perovskite-type Sc3BIn | GGA-PBE | heat of formation -0.41 eV atom⁻¹
Ca2 Nb1 O6 Sc1 [Pmm2, no. 25] | MACE-MPA-0+D3(BJ) (machine-learned potential) | G_VRH 48.12 GPa | modulus of elasticity (Hill average) 125.4 GPa | Poisson's ratio (Voigt–Reuss–Hill average) 0.303 | longitudinal sound velocity v_l (polycrystalline) 6.637 km/s | polycrystalline transverse sound velocity 3.531 km/s | θ_D from the mean sound velocity 493.1 K
Al1 Ga3 In2 P6 [Cm, no. 8] | HSE06@PBE | calculated E_gap 1.78 eV
3C-silicon carbide, +1% isotropic strain within the (111) plane | rSCAN | V/N 10.5 A^3/atom; vs observed: unstrained SiC (F-43m): volume = 10.35 Å³/atom (diffraction)
Cd2 Ga1 In3 O8 [R-3m, no. 166] | MACE-MPA-0 (machine-learned potential) | stiffness matrix element C44 41.81 GPa | Poisson's ratio (Voigt–Reuss–Hill average) 0.342 | longitudinal sound velocity v_l (polycrystalline) 5.410 km/s | polycrystalline transverse sound velocity 2.652 km/s | θ_D from the mean sound velocity 369.8 K
In6 S1 Se4 Te1, atomically thin sheet, in-plane uniaxial ε = +3.2%, ⊥ shortest lattice translation, other dimensions kept constant | PET-MAD-S 1.6+D3(BJ) (machine-learned potential) | E(ε) − E(0) 5.762 meV atom⁻¹ | uniaxial stress (tension positive) 1.588 N/m
Nb3 O8 Ti1 [Immm, no. 71], at 4 GPa | revPBE | V/N 11.6 A^3/atom
In2Al2PAs3 [R3m], -0.8% biaxial strain in the (11-20) plane | BLYP | density of states within about 0.2 eV of the Fermi energy 0.453 states/eV per atom
titanium orthosilicate [C2, no. 5] | SevenNet-l3i5 (machine-learned potential) | softest optical mode frequency at q = 0 (negative if unstable) -27.37 1/cm
Ir1 O4 W1 [P-6m2, no. 187] | PBE+D3(BJ) | heat of formation -0.77 eV atom⁻¹
Ag1 B1 Si1 [P63/mmc, no. 194], at 10 GPa | GGA-PBE | V/N 13.2 A^3/atom
zinc-blende Si0.5Sn0.5 | GW (G₀W₀@PBE) | calculated E_gap 0.85 eV
K1 O6 Y1 Zr2 [P4/mmm, no. 123] | SCAN | electron effective mass 0.54 m_e
yttrium niobate [P-4m2, no. 115], at 4 GPa | DFT-LDA | hole effective mass (harmonic mean over directions) 1.272 m_e
Fe5Co2 [Fmmm], +0.8% biaxial strain in the (001) plane | MACE-MPA-0 (machine-learned potential) | E(ε) − E(0) 1.839 meV atom⁻¹ | mean in-plane stress σ_∥ (positive = tensile) 3.088 GPa
Ni3 O6 S1 [R3, no. 146] | GGA-PBEsol (remark: not the ground state) | density 5.607 g/cm3 | mean nearest-neighbor separation 1.787 Å | cell parameter a 4.873 Å | unit-cell edge length c 13.14 Å | average of the 6 shortest interatomic distances from the S site 1.717 Å
cubic spinel zinc gallate, +3.6% strain applied along the [111] axis | DFT-LDA | E(ε) − E(0) 11.85 meV atom⁻¹ | stress along the uniaxial loading direction (positive for tension) 10.44 GPa
Fe1 Ni1 O2 [C2/m, no. 12] | MACE-MPA-0 (machine-learned potential) (remark: doubtful) | V/N 10.2 A^3/atom
Nb1 O6 Ru1 Sr2 [P4/mmm, no. 123] | GGA-PBE | heat of formation -2.39 eV atom⁻¹
rhombohedral germanium telluride | MACE-MPA-0 (machine-learned potential) | V/N 28.6 A^3/atom; vs observed: GeTe (Fm-3m): volume = 27.27 Å³/atom (diffraction)
ordered TiS0.5Se1.5 [P3m1, no. 156] | PBE+D3(BJ) | density 4.942 g/cm3 | mean nearest-neighbor separation 2.514 Å | cell parameter a 3.414 Å | unit-cell edge length c 12.14 Å | average of the 6 shortest interatomic distances from the Ti site 2.528 Å
LiAgS [P4/nmm] | MACE-MPA-0 (machine-learned potential) | G_VRH 9.31 GPa | modulus of elasticity (Hill average) 26.38 GPa | stiffness matrix element C11 84.05 GPa | stiffness matrix element C12 34.63 GPa | stiffness matrix element C13 37.46 GPa | stiffness matrix element C33 91.74 GPa
Ge2 Si1 [Imma, no. 74], shear strain of +1.5% between the [001] and [100] directions | rev-vdW-DF2 | electron effective mass 0.12 m_e
Cs2 Na1 O4 V1 [P21/m, no. 11] | PBE+U | calculated lowest unoccupied minus highest occupied band energy on the Brillouin-zone sampling grid (can exceed the band gap, 0 if smaller than 0.1 eV) 3.97 eV
orthorhombic calcium chloride [Pnnm, no. 58] | GGA-PBEsol | V/N 27.7 A^3/atom; vs observed: volume = 28.09 Å³/atom (diffraction)
Al6 As6 Ga1 Sb1 [R3m, no. 160], (0001) biaxial strain, ε_∥ = -1.5%, ε_⊥ = 0 | GGA-PBE | mean nearest-neighbor separation 2.478 Å | minimum first-shell distance around Al 2.466 Å | largest Al–ligand distance in the first coordination shell 2.574 Å
Al1 Cu3 In5 [P3m1, no. 156] | PW91 | density of states within about 0.2 eV of the Fermi energy 0.331 states/eV per atom
Ge1 Hf1 O8 Sn2 [Cmm2, no. 35] | r2SCAN meta-GGA | V/N 11.5 A^3/atom
antifluorite magnesium stannide [Fm-3m, no. 225], at 0.5 GPa | GGA-PBEsol (remark: without LO-TO splitting) | highest phonon wavenumber at q = 0 (without LO–TO splitting) 220 1/cm; vs observed: Mg2Sn (antifluorite, Fm-3m) at ambient pressure: highest zone-centre phonon = 221 cm⁻¹ (ceramic, 300 K, Raman spectroscopy)
Ga1 Ni3 Zn2 [P4/mmm, no. 123] | GGA-PBEsol | density of states within about 0.2 eV of the Fermi energy 0.490 states/eV per atom
O6 Pb1 Sn2 Sr1 [Pmm2, no. 25] | PBE+D3(BJ) | heat of formation -1.78 eV atom⁻¹
tantalum phosphide [P63/mmc, no. 194] | revPBE | density of states within about 0.2 eV of the Fermi energy 0.360 states/eV per atom | Fermi velocity averaged over the Fermi surface 3.675 10⁵ m/s